DFT results

compound  space group  case  measured  method  remark  result
NbP  I41md  -  -  DFT-PBE  doubtful: it includes the strain energy of another functional's geometry  E_f -1.04 eV atom⁻¹
Hf₆ZrMoN₄  Imm2  -  -  SevenNet-0 (machine-learned potential)  -  E_f -1.14 eV atom⁻¹
CaAl2Si2  -  (11-20) film, about 8 Å thick, with Sr for the outermost Ca  -  DFT-PBE  -  ionization potential (IP) 3.42 eV
tetragonal ZrO₂  -  (101)-oriented surface, 11.8 Å film  ZrO2 (tetragonal, P42/nmc): mean surface energy 0.9 J/m² (nanostructure, surface enthalpy, nanocrystalline samples, area from XRD crystallite size, oxide melt solution calorimetry)  DFT-PBEsol  -  E_surf 1.17 J/m^2
Li₂ScInO₄  I4̄m2  -  -  DFT-PBEsol  -  bulk modulus B 107 GPa
L12 LaPd3  Pm-3m  -  volume 18.85 Å³/atom (diffraction)  DFT-PBE  -  V/N 18.9 Å^3/atom
LaBO3  Pnma  (010) surface, 7.6 Å film  -  DFT-PBEsol  -  E_surf 1.34 J/m^2
2H-WTe₂  -  freestanding sheet, 3 layers  -  B3LYP  -  ionization potential (IP) 5.06 eV
CuOsO3  R-3c  -  -  DFT-r2SCAN  -  mean density of states in a window of roughly ±0.4 eV centred on EF 0.698 states/eV per atom
AlBN₂  P3m1  neutral B vacancy, under -1% of biaxial strain in the (0001) plane, 36-atom cell  -  DFT-r2SCAN  -  highest spin moment of any atom 0.487 μ_B
KRb₂Ti₃P₃Br₆  P6̄2m  -  -  DFT-PBEsol  -  V/N 28.5 Å^3/atom
GaScO₃  Cm  -  -  PBEsol0  -  calculated energy band gap 5.36 eV
In₂GaAl₃P₅N  P31m  -  -  DFT-PBEsol  doubtful: it includes the strain energy of another functional's geometry  energy relative to the composition-weighted average of In₂GaAl₃N₆ and In₂GaAl₃P₆ in their P31m forms 54.58 meV/atom
WO₃  Cmcm  neutral W vacancy, 32-atom cell, W-rich  -  SCAN  doubtful: it includes the strain energy of another functional's geometry  energy of formation 13.98 eV
ordered In₀.₂₅Ga₀.₇₅Te₀.₅Se₀.₅  P3m1  neutral Ga-on-Se antisite defect (site 2 of 2), 32-atom cell  -  PBE+D3(BJ)  -  average outward movement of the atoms coordinating the defect site -0.080 Å; largest displacement of a host atom 0.165 Å
ordered InP₀.₂₅As₀.₂₅Sb₀.₅  R3m  neutral As vacancy, 32-atom cell, from the pure elements  -  DFT-r2SCAN  -  energy of formation 2.49 eV